DFT results

According to PET-OMat-S (machine-learned potential), AlC2N2Nb3 (space group Cm) has a min. optical phonon freq. at Γ (imag. as negative) of 127.7 cm-1.
According to LAK, EuBaHfTiO6 (space group F-43m) has a net magnetization of 0.7 Bohr magnetons per atom.
At the PBEsol level, AgAlPtRu (space group P-43m) shows a formation energy from the elements of -0.1 eV per atom.
According to PBEsol, Mn3Se2Te (space group P3m1) has a net magnetization of 1.6 Bohr magnetons per atom.
At the rSCAN level, InAlO3 (space group R32) (-2% biaxial strain in the (10-10) plane) shows a theoretical band gap of 3.3 eV.
According to PET-MAD-S 1.6 (machine-learned potential), Si4TaV (space group P2) (+3% biaxial strain in the (001) plane) has a volume per atom of 14 Å³/atom.
According to PBEsol, Co7Mn (space group P4/mmm) has a net magnetization of 1.4 Bohr magnetons per atom.
According to rev-vdW-DF2, SiTe2Ti (space group Pmm2) (at 4.5 GPa) has a D(E_F) of 0.531 states/eV per atom.
According to PBE, CMoTi (space group P3m1) (remark: doubtful: it includes the strain energy of another functional's geometry) has a formation energy from the elements of -0.5 eV per atom.
At the PBEsol level, CsCuZrN2 (space group P-4m2) shows a volume per atom of 19 Å³/atom.
According to PBEsol, AlO3Sc (space group R3m) (+2% uniaxial strain along [11-20]) has a volume per atom of 10 Å³/atom. Experimentally, unstrained AlO3Sc (Pnma) has a volume of 9.30 Å³/atom (diffraction).
At the MACE-MPA-0 (machine-learned potential) level, Mn3O6Ti (space group R3) shows a c44 of 41.84 GPa, a polycrystalline Poisson's ratio ν (Hill average) of 0.352, a polycrystalline longitudinal elastic wave velocity v_l of 7.094 km s⁻¹, a transverse wave speed c_T in a polycrystalline solid of 3.391 km s⁻¹ and a θ_D from elastic constants of 509.7 K.
According to PET-OMat-S+D3(BJ) (machine-learned potential), Al2NP (space group R3m) has a c44 of 52.09 GPa.
At the PBEsol level, PbSn4Te5 (space group I4/mmm) shows a volume per atom of 32 Å³/atom.
At the PBEsol level, ZrTi2PdSi4 (space group Pm) (+3% uniaxial strain along [010], other dimensions held) (remark: doubtful: the average over energy may be far from the value at the Fermi level itself, and can even change the other way) shows a density of states within about 0.2 eV of the Fermi energy of 0.583 states/eV per atom.
According to MACE-MPA-0+D3(BJ) (machine-learned potential), A-type O3Sc2 has a volume per atom of 11 Å³/atom. Experiment gives O3Sc2 (Ia-3) a volume of 11.96 Å³/atom (diffraction).